Calculated properties

| Compound | Space group | Theory | Atomic volume [Å³ per atom] | lab value |
|---|---|---|---|---|
| Hf2RuOs | Fm-3m | r²SCAN+rVV10 | 17 | - |
| Ni6SiB2 | #71 | r2SCAN | 9 | - |
| Sc2BiTe (scandium bismuth telluride) | #57 | r²SCAN+rVV10 | 26 | - |
| Ag16BiGa7B8S32 | #82 | r²SCANh | 19 | - |
| MgNiO2 (magnesium nickel oxide) | #123 | r2SCAN | 9 | - |
| CaH2P2O7 | #15 | r2SCAN | 12 | - |
| LuMg24Al15N32 (lutetium magnesium aluminum nitride) | #1 | r²SCANh | 11 | - |
| C11b Hf2Cu | - | r2SCAN | 19 | volume 18.64 Å³/atom (diffraction) |
| Y-Ir-Pd-Sn compound Y7IrPd40Sn8 | #139 | r2SCAN | 18 | - |
| CuHg2InTe4 (copper mercury indium telluride) | #31 | r²SCAN+rVV10 | 32 | - |
| LaMnSi | P4/nmm | r2SCAN | 22 | - |
| MgO (magnesium oxide) | #225 | HSE06 | 9 | volume 9.34 Å³/atom (diffraction) |
| CuPtSbS2 | #156 | HSE06+D3 | 19 | - |
| CaMg2F6 | P-31m | r2SCAN | 12 | - |
| Mn-Rh-Sn compound Mn2RhSn3 | #65 | r2SCAN | 20 | - |
| AgAl3As2Se2 | #5 | HSE06 | 24 | - |